{"formula": "MnRuAuAl", "sg": "F-43m", "xc": "AM05", "atomic volume [Å^3/atom]": 14.2}
{"formula": "HfPt5Al", "sg": "P4/mmm", "xc": "PBEsol", "electron-phonon resistivity at 300 K [μΩ·cm]": 9.8}
{"formula": "ZnBr3", "sg": "C2", "xc": "PET-OMAD-S (machine-learned potential)", "heat of formation [eV atom⁻¹]": -0.79}
{"formula": "In2Se2S", "sg": "Cm", "xc": "r2SCAN+D3(BJ)", "remark": "without LO-TO splitting", "highest optical phonon frequency at Γ [cm^-1]": 304}
{"formula": "TiRhCuSi2", "sg": "I-4m2", "case": "at the lattice parameters of ZrRhCuSi2", "xc": "PBEsol", "electron-phonon resistivity at 300 K [μΩ·cm]": 47.8}
{"formula": "MgCa2F6", "sg": "P-31m", "case": "uniaxial strain ∥ [0001]: +3%, transverse dimensions constant", "xc": "PBEsol", "calculated energy gap [eV]": 6.72}
{"formula": "In3Al2P4Sb", "sg": "R3m", "xc": "PET-MAD-S 1.6 (machine-learned potential)", "isotropic shear modulus μ (Hill approximation) [GPa]": 30.54, "polycrystalline Young's modulus (Hill) [GPa]": 79.13, "stiffness matrix element C11 [GPa]": 106.8, "stiffness matrix element C12 [GPa]": 44.26, "stiffness matrix element C13 [GPa]": 37.30, "stiffness matrix element C33 [GPa]": 129.8}
{"formula": "double perovskite Ca3WO6", "case": "[100]–[010] shear strain: +2.25%", "xc": "DD-r2SCANH", "calculated Eg (direct) [eV]": 5.904}
{"formula": "4H-SnS2", "sg": "P63mc", "xc": "rev-vdW-DF2", "frequency of the lowest Γ-point optical mode (negative values denote imaginary frequencies) [cm^-1]": 31.67}
{"formula": "SrHfF6", "sg": "Fm-3m", "case": "input cell with Fm-3m symmetry", "experiment": "SrHfF6 (P21/c): volume = 15.94 Å³/atom (293 K, diffraction)", "xc": "r2SCAN", "atomic volume [Å^3/atom]": 21.6}
{"formula": "LiZrPtIn", "sg": "F-43m", "case": "biaxial ε∥ = +2%, (001) plane", "xc": "vdW-DF3-opt2", "atomic volume [Å^3/atom]": 17.5}
{"formula": "Ag4In3GaO8", "sg": "P-3m1", "xc": "vdW-DF-C09", "calculated Eg (direct) [eV]": 0.991}
{"formula": "Mg2Zn2S3Se", "sg": "P3m1", "case": "+2% [11-20] uniaxial strain", "xc": "PET-OMat-S (machine-learned potential)", "strain-induced change in total energy [meV per atom]": 1.754, "uniaxial stress (+ tensile, − compressive) [GPa]": 1.224}
{"formula": "SrNiSiN", "sg": "P4/nmm", "case": "at the lattice parameters of SrNiGeN", "xc": "r2SCAN", "electron-phonon resistivity at 300 K [μΩ·cm]": 53.5}
{"formula": "Rb5AuO2Te", "sg": "P4/mmm", "xc": "SevenNet-l3i5 (machine-learned potential)", "frequency of the lowest Γ-point optical mode (negative values denote imaginary frequencies) [cm^-1]": 34.24}
{"formula": "CdHfF6", "sg": "Fm-3m", "case": "at 16 GPa", "xc": "HSE06", "calculated energy gap [eV]": 7.93}
{"formula": "Ga5P4Sb", "sg": "R3m", "xc": "GFN1-xTB (tight binding)", "frequency of the lowest Γ-point optical mode (negative values denote imaginary frequencies) [cm^-1]": 28.23}
{"formula": "LaCuSn", "sg": "F-43m", "xc": "HSE06", "remark": "doubtful: it includes the strain energy of another functional's geometry", "heat of formation [eV atom⁻¹]": -0.71}
{"formula": "Ga2Al2N3Sb", "sg": "Amm2", "xc": "PBEsol", "atomic volume [Å^3/atom]": 15.5}
{"formula": "MgWPt2", "sg": "P4/mmm", "xc": "SCAN+rVV10", "remark": "doubtful", "average vF [10⁵ m/s]": 6.174}
{"formula": "HfZnNiAl", "sg": "F-43m", "xc": "RPA@r2SCAN", "heat of formation [eV atom⁻¹]": -0.37}
{"formula": "zinc-blende InN", "case": "ε_biax = +1.6% in the (001) plane, all other strains zero", "xc": "r2SCAN", "strain-induced change in total energy [meV per atom]": 6.659, "average of the two in-plane principal stresses (tension taken as positive) [GPa]": 4.431}
{"formula": "CaMgSe2", "sg": "P4/mmm", "xc": "HSE06", "remark": "doubtful: it includes the strain energy of another functional's geometry", "heat of formation [eV atom⁻¹]": -1.74}
{"formula": "Cu6SnGe", "sg": "P-6m2", "xc": "PBEsol", "bulk modulus B [GPa]": 138}